DFT results

When Co2SiO4 (Pnma) is measured, the ordered moment is 3.37 μB (olivine, single crystal, for Co, 2.5 K, Co2 site (x,1/4,z), total moment, single-crystal neutron diffraction). At the AM05 level, Co2SiO4 [Pnma] shows a spin contribution to the Co magnetic moment of 2.39 μB. At the HSE06 hybrid DFT level, FeCuSe2 [P-42m] shows a formation energy of -0.47 eV per atom. Measurements on Re (P63/mmc) find a volume of 14.71 Å³/atom (diffraction). According to DFT (PBE), hcp Re has a volume per atom of 14.9 Å^3/atom. Measurements on CuSe3Br (Pmna) find a = 14.363, b = 4.488, c = 7.696 Å (diffraction, on the paper's own axes). At the vdW-DF2 level, CuSe3Br [Pmna] shows a unit-cell parameter a of 15.025 Å, a unit-cell edge length b of 4.962 Å and a length of lattice vector c of 7.865 Å. As measured, YRh2 (Fd-3m) has a = 7.459 Å (C15 Cu2Mg type). At the optB86b-vdW level, YRh2 [Fd-3m] shows a unit-cell parameter a of 7.488 Å. At the B3LYP level, GaBr3 [P21/c] (remark: it relaxed far from the starting structure) shows a calculated E_gap of 5.26 eV. When PbTe (Fm-3m) is measured, the zone-centre LO phonon is 114 cm⁻¹ (NaCl type, 300 K). According to r2SCAN+D3, rock-salt PbTe [Fm-3m] has a highest vibrational frequency at Γ including longitudinal-transverse optical splitting of 118 1/cm and a zone-center LO phonon frequency of 118 1/cm. When As2Te3 (C2/m) is measured, the band gap is 1.0 eV (monoclinic, 0 K). At the LAK level, α-As2Te3 [C2/m] shows a calculated E_gap of 0.27 eV.